HSEsol run on monoclinic Sb₂O₅ (space group #15) finished: ΔH_f = -1.34 eV/atom; vs observed: formation enthalpy = -971.9 kJ/mol (298 K)
LAK run on rock-salt EuS finished: ΔH_f = -2.37 eV/atom; vs observed: formation enthalpy = -2.298 eV/atom
LAK run on Cr2GaC (space group P63/mmc) finished: ΔH_f = 0.00 eV/atom
r²SCAN+D4 run on tetragonal La₁₀OSe₁₄ (space group #142) finished: ΔH_f = -2.47 eV/atom
revTPSS run on B2 YMg (space group #221) finished: ΔH_f = -0.12 eV/atom; vs observed: formation enthalpy = -25.2 kJ/mol (powder)
r²SCAN+rVV10 run on monoclinic FeTe₂O₅Br (space group #14) finished: ΔH_f = -1.19 eV/atom
DFT (PBE) run on SrHI3O9 (space group P21/c) finished: ΔH_f = -0.84 eV/atom
SCAN run on FeB-type TiSi (space group Pnma) finished: ΔH_f = -0.77 eV/atom; vs observed: formation enthalpy = -164.6 kJ/mol (298 K)
optB86b-vdW run on trigonal palladium telluride PdTe₂ (space group #164) finished: ΔH_f = -0.33 eV/atom; vs observed: formation enthalpy = -75.75 kJ/mol (298.15 K, solution calorimetry)
revTPSS run on β-Ba₂TiO₄ finished: ΔH_f = -3.05 eV/atom; vs observed: formation enthalpy = -2233.4 kJ/mol, or -3.3068 eV/atom (monoclinic, 298 K)
DFT (PBEsol) run on tetragonal KO2 (space group I4/mmm) finished: ΔH_f = -0.91 eV/atom; vs observed: formation enthalpy = -284.9 kJ/mol (298.15 K)
MS2 run on sulvanite Cu₃VS₄ finished: ΔH_f = -0.56 eV/atom
optB88-vdW run on villiaumite (NaF) finished: ΔH_f = -2.93 eV/atom; vs observed: formation enthalpy = -136 kcal/mol (rock-salt)
revPBE run on rock-salt ThC finished: ΔH_f = -0.28 eV/atom; vs observed: formation enthalpy = -29.6 kcal/mol, or -0.642 eV/atom (298.15 K, combustion calorimetry)
rev-vdW-DF2 run on jeppeite (K2Ti6O13) (space group C2/m) finished: ΔH_f = -3.11 eV/atom
optB88-vdW run on cubic strontium boride SrB₆ (space group #221) finished: ΔH_f = -0.50 eV/atom; vs observed: formation enthalpy = -50.4 kcal/mol (298 K)